First-principles data

r2SCAN+rVV10 gives Nb4Mn (I4/m) a mean atomic volume of 16.4 Å^3/atom.
vdW-DF-C09 gives PNO (Cc) (-1.5% biaxial strain in the (001) plane) a mean atomic volume of 11.6 Å^3/atom.
PET-OMat-S (machine-learned potential) predicts that B19 TiPt (Pmma) (+3% uniaxial strain along [001]) has a mean atomic volume of 15.9 Å^3/atom. Experimentally, unstrained TiPt (Pm-3m) has a volume of 16.26 Å³/atom (diffraction).
r2SCAN+SOC gives V2W2CN3 (Pmm2) a mean atomic volume of 9.5 Å^3/atom.
CHGNet 0.3.0 (machine-learned potential) gives ordered PbSbO2Br0.5Cl0.5 (Amm2) (-1.6% uniaxial strain along [001]) (remark: doubtful: it relaxed to a cell whose proportions differ from the given one's by over 8%) a mean atomic volume of 20.9 Å^3/atom.
Stillinger-Weber (force field) gives ZnTe (P3m1) a mean atomic volume of 28.4 Å^3/atom. As measured, ZnTe (F-43m) has a volume of 28.22 Å³/atom (diffraction).
r²SCAN gives TiNb2Mn3 (P4/mmm) (-1% uniaxial strain along [100]) a mean atomic volume of 13.8 Å^3/atom.
rVV10 predicts that TlCuTe (P4/nmm) has a mean atomic volume of 27.1 Å^3/atom.
optB88-vdW predicts that Ta2PdAu3 (P4mm) has a mean atomic volume of 17.2 Å^3/atom.
GGA-PBEsol predicts that CsKOsO4 (I-4) has a mean atomic volume of 25.2 Å^3/atom.
HSE12s predicts that Ta6NiPt3 (Amm2) has a mean atomic volume of 16.5 Å^3/atom.
CHGNet 0.3.0 (machine-learned potential) predicts that MgIn2SnAs4 (I-42m) (+1.5% biaxial strain in the (001) plane) has a mean atomic volume of 28.9 Å^3/atom.
r2SCAN+SOC gives Hf2PdSi2 (Immm) a mean atomic volume of 16.4 Å^3/atom.
r²SCAN predicts that ordered AgIn0.75Ga0.25O2 (P-3m1) has a mean atomic volume of 14.0 Å^3/atom.
GGA-PBEsol predicts that NaZnAsO4 (I-4) has a mean atomic volume of 15.0 Å^3/atom.
LDA gives RbIF (I4/mmm) a mean atomic volume of 27.4 Å^3/atom.
r2SCAN+D3(BJ)-ATM predicts that Hf2TiTe6 (P-3m1) (+2% biaxial strain in the (0001) plane) has a mean atomic volume of 30.5 Å^3/atom.
r²SCAN predicts that Cu3PSe4 (P-43m) has a mean atomic volume of 20.5 Å^3/atom. In the lab, Cu3PSe4 (Pmn21) shows a volume of 20.45 Å³/atom (diffraction).
optB88-vdW gives Cu2SiS3 (Imm2) a mean atomic volume of 18.1 Å^3/atom.
r2SCAN+rVV10 gives ordered Ga0.5Al0.5Se0.5S0.5 (P3m1) (-1% biaxial strain in the (0001) plane) a mean atomic volume of 22.9 Å^3/atom.
SevenNet-0 (machine-learned potential) predicts that monoclinic BaBiO3 (C2/m) has a mean atomic volume of 17.2 Å^3/atom. When BaBiO3 (C2/m) is measured, the volume is 16.51 Å³/atom (diffraction).
HSE03 predicts that RbCrF6 (R-3) (remark: doubtful) has a mean atomic volume of 16.4 Å^3/atom.
SG4 gives AlAs (+0.75% biaxial strain in the (001) plane) a mean atomic volume of 22.9 Å^3/atom. Experimentally, unstrained AlAs (F-43m) has a volume of 22.67 Å³/atom (diffraction).
r2SCAN-L gives MoN (R3m) a mean atomic volume of 10.1 Å^3/atom. When MoN (P63mc) is measured, the volume is 10.01 Å³/atom (diffraction).